Calculated properties

formula, symmetry, system, functional, result, experiment
Ti3HfSi4, "Pm, no. 6", +2.4% uniaxial strain along [001], PBEsol, longest distance from Si to its first shell of neighbours 2.861 Å; mean transverse strain -0.645 %, -
Ti3BaO6, "P4/mmm, no. 123", at 3 GPa, PBEsol, density of states within about 0.2 eV of the Fermi level 0.427 states/eV per atom; spin polarisation near the Fermi level 60.95 %; largest spin moment on one atom 1.443 μB, -
Dy3Co6Ga2, Im-3m, -, PBE, formation energy -0.33 eV per atom, -
Cu2O, Pn-3m, -, LDA, volume 12.4 Å³ per atom, volume = 12.96 Å³/atom (diffraction)
NbTaLiNaO6, "R3, no. 146", -1.6% biaxial strain in the (0001) plane, PBE, volume 11.4 Å³ per atom, -
Mo3TaS7Te, "Cm, no. 8", -1% biaxial strain in the (100) plane, r2SCAN+D3(BJ), "energy relative to the unstrained cell 3.302 meV/atom; mean in-plane stress, positive in tension -2.606 GPa", -
CdAlS2Cl, P2/m, on the lattice of CdScS2Cl, r2SCAN, theoretical band gap 1.42 eV, -
NaLiC2, C2, -, PET-OMAD-S (machine-learned potential), volume 15.1 Å³ per atom, -